compound; space group; system; method; remark; calculated energy band gap [eV]; expt.
Cs₃₄Sr₇S₂₄; P1, no. 1; -; HSE06; -; 2.90; -
LiBiO₂; P4mm, no. 99; -; r²SCAN+rVV10; -; 1.86; -
K₃Co₃GeO₈; P4̄, no. 81; -; r²SCAN+U; -; 1.38; -
Na₂GdBiTe₄; Cccm, no. 66; -; r²SCAN+rVV10; -; 1.63; -
BaIBr; Pnma; -; PBE; -; 3.55; band gap = 5.58 eV (measured exciton peak)
Rb₂TiF₆; P3̄m1, no. 164; -; HSE06; -; 7.21; -
CaCO₂(SO₄); C2, no. 5; -; HSE06; -; 6.46; -
NdSBr; P2₁/c, no. 14; -; HSE06; 4f levels left out; 3.49; -
P₂S₂; P2₁/m, no. 11; -; r²SCAN+D4; -; 1.67; -
ordered Rb₀.₅Na₀.₅Te; P6₃/mmc, no. 194; -; r²SCAN+rVV10; -; 0.57; -
inverse spinel MgIn₂S₄; Imma, no. 74; -; DD-RSH-CAM with spin-orbit coupling; -; 2.38; -
NbP; P6₃/mmc, no. 194; spin-unpolarized; PBE; -; 0.00; NbP (non-centrosymmetric tetragonal, I41md): band gap = 0 eV (metallic, no gap)
RbMgP; P6₃/mmc, no. 194; -; HSE06; -; 1.61; -
Mg₂H₃(BH₄); R3̄m, no. 166; -; HSE06; -; 4.73; -
WSeS; R3m, no. 160; -; r²SCANh; -; 1.78; WSeS (R3m): optical gap = 1.77 eV (film, 1 layer, 295 K, micro-photoluminescence peak)
NbGeSb; P4/nmm, no. 129; -; r²SCAN; -; 0.00; -